Simulation summary

Task: estimate the PBEsol+SOC result for URh₂Si₂ (space group Fmmm, no. 69) (under biaxial strain of +2.25% in the (110) plane).
Answer: DOS within ~0.4 eV of E$_F$ 1.346 states/eV per atom, maximum atom-resolved spin moment 1.423 Bohr magnetons and maximum on-site orbital magnetic moment (absolute value) 2.229 Bohr magnetons
In experiments on URh2Si2 (I4/mmm), the ordered moment is 1.96 μB (for U, at 4.2 K, by neutron diffraction, on a polycrystal).

Q: What does HSE06 give for La$_2$BiAsO$_4$Te$_2$ (space group Amm2)?
A: The calculated energy gap is 0.77 eV.

Q: What does PET-OMAD-S+D3(BJ) (machine-learned potential) give for La2SnBr2 (space group R-3m)?
A: The average volume per atom is 32.4 A^3/atom.

Q: What does r2SCAN give for Sc$_2$In$_2$Sb$_3$F$_3$ (space group C2)?
A: The average volume per atom is 25.6 A^3/atom.

Task: estimate the rev-vdW-DF2 result for Ta2Ir5RuSi4 (space group I4/mmm) (remark: doubtful: it includes the strain energy of another functional's geometry).
Answer: ΔE$_f$ -0.56 eV atom⁻¹

Task: estimate the RPA@r²SCAN result for stishovite (silicon(IV) oxide) (space group P4$_2$/mnm).
Answer: ΔE$_f$ -2.94 eV atom⁻¹
When it is measured, the formation enthalpy is -874.4 kJ/mol (stishovite, 298 K).

Q: What does r2SCAN give for intermetallic NbMn$_3$Pd$_{12}$ (space group P4/mmm)?
A: The magnetic moment is 0.89 Bohr magnetons per atom.

Q: What does r²SCAN+D3(BJ) give for C6H12N2S4 (space group P-1) (remark: doubtful)?
A: The average electron effective mass is 0.64 m0.

Q: What does r2SCAN give for intermetallic Ru$_5$Co$_3$ (space group Im$\bar{3}$m)?
A: The DOS within ~0.2 eV of E$_F$ is 0.837 states/eV per atom, the spin polarisation of the electronic states near the Fermi level is -26.69 % and the maximum atom-resolved spin moment is 2.302 Bohr magnetons.

Task: estimate the PBEsol result for intermetallic Y$_3$Ni$_2$MnAl$_3$ (space group P$\bar{6}$2m) (magnetic ordering: 120° spiral).
Answer: magnetic moment 0.00 Bohr magnetons per atom

Q: What does PBEsol give for intermetallic EuCa$_6$ (space group R$\bar{3}$) (biaxial ε$_∥$ = -1.2%, (0001) plane)?
A: The unit cell dimension a is 15.94 Å, the cell length c is 3.725 Å, the D$_{calc}$ is 2.386 g cm⁻³, the mean nearest-neighbour (NN) spacing is 3.684 Å, the minimum first-shell distance around Eu is 3.684 Å and the maximum first-shell bond length around europium is 3.725 Å.

Q: What does GFN1-xTB (tight binding) give for In3Al2BP6 (space group P3m1)?
A: The lowest ω$_{opt}$(Γ) (< 0 if imaginary) is 26.52 cm^-1.